DFT results

Mn4PbSrO6 (No. 65) was studied in r2SCAN+rVV10, where its magnetic moment equals 1.34 Bohr magnetons per atom.
BiPb2GaO6 (No. 225) was studied in SevenNet-l3i5 (machine-learned potential), where its mean atomic volume equals 13.9 Å³/atom.
Within PET-OMat-S (machine-learned potential), VTiSi2 (No. 47) is found to have an E_f of -0.41 eV per atom.
Within DFT-PBEsol, Pd2Si (P-62m) (at 2.5 GPa) is found to have a mean atomic volume of 13.7 Å³/atom. Experiment gives Pd2Si (P-62m) at ambient pressure a volume of 13.94 Å³/atom (diffraction).
TiCrC2 (P4/mmm) was studied in WC (remark: doubtful), where its DOS within ~0.2 eV of E_F equals 0.635 states/eV per atom and its avg. Fermi velocity v_F equals 3.581 10⁵ m/s.
TiWS2Se2 (No. 187) was studied in PBE+D3(BJ), where its ρ equals 6.581 g cm⁻³, its mean nearest-neighbour distance equals 2.477 Å, its unit-cell edge length a equals 3.271 Å, its c equals 12.36 Å and its avg. NN distance at the Ti site (6 neighbors) equals 2.520 Å.
SnSi3 (P-4m2) (on the lattice of GeSi3) was studied in DFT (LDA), where its mean nearest-neighbour distance equals 2.325 Å and its avg. NN distance at the Sn site (4 neighbors) equals 2.449 Å.
Within r2SCAN+D3(BJ), TiCs4GeCl12 (No. 166) is found to have a mean atomic volume of 29.5 Å³/atom.
Within optB88-vdW, cubic fluorite tin dioxide (remark: doubtful: it includes the strain energy of another functional's geometry) is found to have an E_f of -1.70 eV per atom. In experiments on SnO2 (rutile, P42/mnm), the formation enthalpy is -138.8 kcal/mol.
Within PET-OMat-S (machine-learned potential), Ni5CoFe4 (No. 123) is found to have a compression modulus of 174 GPa.
cubic cadmium sulfide (No. 216) (-2% uniaxial strain parallel to [001]) was studied in DFT-r2SCAN, where its strain energy per atom equals 0.852 meV per atom and its σ_uniaxial (tensile > 0) equals -0.486 GPa.
Ni6Ir2GeSi3 (No. 6) was studied in DFT-r2SCAN, where its E_f equals -0.46 eV per atom.